| formula | space group | system | measured | functional | remark | result |
|---|---|---|---|---|---|---|
| Ta<sub>7</sub>Ru | I4/mmm | - | - | DFT-HSE06 | - | formation energy -0.2 eV per atom |
| C<sub>6</sub>H<sub>9</sub>N<sub>3</sub>S<sub>2</sub> | P2<sub>1</sub> | +2.4% biaxial strain in the (001) plane | - | DFT (LDA) | - | electron effective mass 2.82 electron masses |
| Ag<sub>2</sub>Zn<sub>3</sub>Al<sub>3</sub> | R32 | - | - | HSEsol | without LO-TO splitting | highest zone-center phonon 368 cm⁻¹ |
| AgZn<sub>4</sub>As<sub>3</sub> | R-3m | - | - | PET-OMAD-S (machine-learned potential) | - | lowest optical phonon at the zone centre (negative if imaginary) 22.53 cm⁻¹ |
| C<sub>12</sub>H<sub>12</sub>N<sub>2</sub>Te<sub>2</sub> | P-1 | at 4 GPa | - | DFT-r2SCAN | - | hole mass (harmonic mean over directions) 0.830 m_e |
| InAg<sub>2</sub>SnBi | C2/m | - | - | DFT-r2SCAN | - | mean distance from the Ag site to its first shell of neighbours 2.951 Å |
| SnSi<sub>5</sub>C<sub>6</sub> | R3 | -3% uniaxial strain along [0001] | - | HSE06@PBE | - | calculated band gap 3.3 eV |
| SrPd<sub>2</sub>Si<sub>2</sub> | P4/nmm | +2.25% shear strain between [001] and [110] | - | HLE17 | - | density of states within about 0.2 eV of the Fermi level 0.453 states/eV per atom |
| NiMnSb2O8 | Cmmm | - | - | DFT-HSE06 | - | magnetic moment 0.4 μB per atom |
| CaF2 | P63/mmc | at 8 GPa | CaF2 (Fm-3m) at ambient pressure: volume 13.58 Å³/atom (diffraction) | SevenNet-0 (machine-learned potential) | - | volume 11 Å³ per atom |
| AgInSeTe | R3m | - | - | LAK | - | density of states within about 0.2 eV of the Fermi level 0.232 states/eV per atom |
| Ru2Ni2Ge3Si | Pm | - | - | DFT-r2SCAN | - | lattice constant a 5.483 Å; lattice constant b 3.151 Å; lattice constant c 6.415 Å; density 8.470 g/cm³; mean distance to the nearest neighbour 2.381 Å; β of the conventional cell 90.11 ° |